Calculated properties

* W2S3Se [Pm]: HSE06@PBE calculated lowest direct band-gap energy E_dir 2.115 eV
* Janus SnSSe [P3m1, #156], ultrathin sheet, 1 ML: PBE0@PBE calculated lowest direct band-gap energy E_dir 2.833 eV
* indium gallium aluminum phosphide InGaAl2P4 [Cm, #8], (010) slab, 4.0 Å thick film: HSE06@PBE calculated lowest direct band-gap energy E_dir 2.962 eV
* hexagonal zinc telluride [P6_3mc, #186], (11-20) slab, 8.7 Å thick film: LDA calculated lowest direct band-gap energy E_dir 1.908 eV [expt.: ZnTe (P63mc): optical gap = 3.13 eV (nanostructure, 1.5 nm, (11-20) face, UV-Vis absorption)]
* ZrO2, (100) film, about 8 Å thick, with Se for the outermost O: PBEsol (remark: doubtful: the cells may differ in a second way, such as a distortion that only some of them made, so their differences needn't come from the stated change) calculated lowest direct band-gap energy E_dir 1.968 eV
* Pb5S4Te [I4/m], (110) surface, 6.7 Å film: HSE06@PBE calculated lowest direct band-gap energy E_dir 1.298 eV
* alpha-lead fluoride, (001) slab, 11.7 Å thick film: HSE06@PBE calculated lowest direct band-gap energy E_dir 5.878 eV [expt.: bulk PbF2 (cubic, Fm-3m): band gap = 5.0 eV]
* baddeleyite-type hafnium oxide, (010) slab, 10.3 Å thick film: HSE06@PBE calculated lowest direct band-gap energy E_dir 3.295 eV [expt.: bulk HfO2 (monoclinic, P21/c): smallest direct gap = 5.61 eV (powder, 300 K, diffuse reflectance)]
* wurtzite AlP [P63mc]: r2SCAN+rVV10 calculated lowest direct band-gap energy E_dir 2.910 eV [expt.: AlP (cubic, F-43m): smallest direct gap = 3.6 eV (4.2 K, at Γ point)]
* InGaSSe [R3m, #160]: PBE0@PBE calculated lowest direct band-gap energy E_dir 2.159 eV
* Sb2Te3 [R-3m], sheet, 2 layers: PBE+D3 calculated lowest direct band-gap energy E_dir 0.414 eV
* gamma-GaSe [R3m]: PBEsol+D3+SOC calculated lowest direct band-gap energy E_dir 0.858 eV [expt.: band gap = 2.01 eV (295 K, photoluminescence peak)]
* quartz (silica) [P3_221, #154]: MS2 calculated lowest direct band-gap energy E_dir 6.662 eV [expt.: SiO2 (P42/mnm): optical gap = 8.75 eV (single crystal, 290 K, optical absorption threshold)]
* InGaMgO4 [R3m], (11-20) surface, 6.7 Å film: LDA calculated lowest direct band-gap energy E_dir 1.816 eV
* ilmenite-type lithium tantalate, (0001) slab, 9.7 Å thick film: PBE calculated lowest direct band-gap energy E_dir 4.595 eV [expt.: bulk LiTaO3 (R3c): smallest direct gap = 4.9 eV (298 K)]
* indium gallium aluminum selenide In2GaAlSe6 [Cm, #8], ultrathin sheet, 1 ML: PBE+D3(BJ) calculated lowest direct band-gap energy E_dir 1.158 eV
* magnesium indium hafnium oxide MgIn2HfO6 [P-3m1, #164], (11-20) slab, 7.0 Å thick film: HSE06@PBE calculated lowest direct band-gap energy E_dir 3.371 eV
* indium gallium arsenide In4GaAs5 [Imm2, #44], (010) slab, 10.8 Å thick film: r2SCAN calculated lowest direct band-gap energy E_dir 0.948 eV [expt.: Ga0.2In0.8As (alloy, F-43m): band gap = 0.51 eV (film, 300 K, direct, epitaxial single crystal on (100) GaAs, n = 1e17 to 1e18 cm-3, electroreflectance)]
* niobium vanadium oxide NbVO5 [Cm, #8], (010) slab, 7.4 Å thick film: HSE06 calculated lowest direct band-gap energy E_dir 3.534 eV
* hafnium titanate [P2_1, #4]: HSE06 calculated lowest direct band-gap energy E_dir 4.071 eV
* InTe [R3m], sheet, 1 layer: r2SCAN calculated lowest direct band-gap energy E_dir 2.069 eV [expt.: InTe (P63/mmc): band gap = 1.8 eV (film, 2 layers, scanning tunnelling spectroscopy)]
* lanthanum lutetium oxide [P3m1, #156], (11-20) slab, 3.8 Å thick film: PBE0@PBE calculated lowest direct band-gap energy E_dir 5.353 eV [expt.: LaLuO3 (Pnma): optical gap = 5.6 eV (at an unstated temperature, on a single crystal)]
* tungsten disulfide [P6_3/mmc, #194], ultrathin sheet, 4-layer slab: LDA calculated lowest direct band-gap energy E_dir 1.907 eV [expt.: WS2 (P63/mmc): smallest direct gap = 1.97 eV (roughly, as the A exciton's energy, at an unstated temperature, by spectroscopic ellipsometry, on exfoliated multilayer flakes)]
* gallium aluminum nitride GaAl2N3 [P3m1, #156]: PBE+D3 calculated lowest direct band-gap energy E_dir 3.057 eV [expt.: GaAl2N3 (alloy, P63mc): band gap = 4.87 eV (film, optical transmittance and reflectance)]